formula; space group; experimental value; method; result
LiSrIBr2; P63/mmc; -; r2SCAN meta-GGA; "electronic permittivity 3.10; lowest optical vibration at Γ 35 cm⁻¹; highest vibration at Γ, with the longitudinal shift 292 cm⁻¹; mean frequency of the polar vibrations 47 cm⁻¹"
sodium sulphate; I-4; -; r2SCAN meta-GGA; "electronic permittivity 2.07; lowest optical vibration 94 cm⁻¹; highest vibration at Γ, with the longitudinal shift 1180 cm⁻¹; polar coupling factor 1/ε∞ − 1/ε0 0.333"
defect chalcopyrite zinc indium selenide; -; ZnIn2Se4 (I-4): electronic permittivity 6.84 (film, nanostructure, transmittance and reflectance); r2SCAN meta-GGA; electronic permittivity 6.89
chalcopyrite CdGeP2; I-42d; electronic permittivity 9.85 (chalcopyrite); r2SCAN meta-GGA; electronic permittivity 10.75
lead tetrafluoride; I4/mmm; -; r2SCAN meta-GGA; "electronic permittivity 2.77; lowest optical vibration at Γ 114 cm⁻¹; highest vibration at Γ, with the longitudinal shift 633 cm⁻¹; polar coupling factor 1/ε∞ − 1/ε0 0.256"
Zn2PI; I-42d; -; r2SCAN meta-GGA; electronic permittivity 6.54
Na3Li4Zn3Cl13; P63; -; r2SCAN meta-GGA; "electronic permittivity 2.53; lowest optical vibration at Γ 35 cm⁻¹; highest vibration at Γ, with the longitudinal shift 442 cm⁻¹; mean frequency of the polar vibrations 106 cm⁻¹"
RbScSe2; R-3m; -; r2SCAN meta-GGA; electronic permittivity 5.78
CaSn(BO3)2; R-3; -; r2SCAN meta-GGA; electronic permittivity 3.10
PtSeO3; C2/m; -; r2SCAN meta-GGA; electronic permittivity 5.03
sodium tetraiodoindate; Pmn21; -; r2SCAN meta-GGA; electronic permittivity 3.69
NASICON-type Na4Zr2Si3O12; -; -; r2SCAN meta-GGA; "electronic permittivity 2.93; lowest optical vibration 43 cm⁻¹; highest vibration at Γ, with the longitudinal shift 1103 cm⁻¹; polar coupling factor 1/ε∞ − 1/ε0 0.258"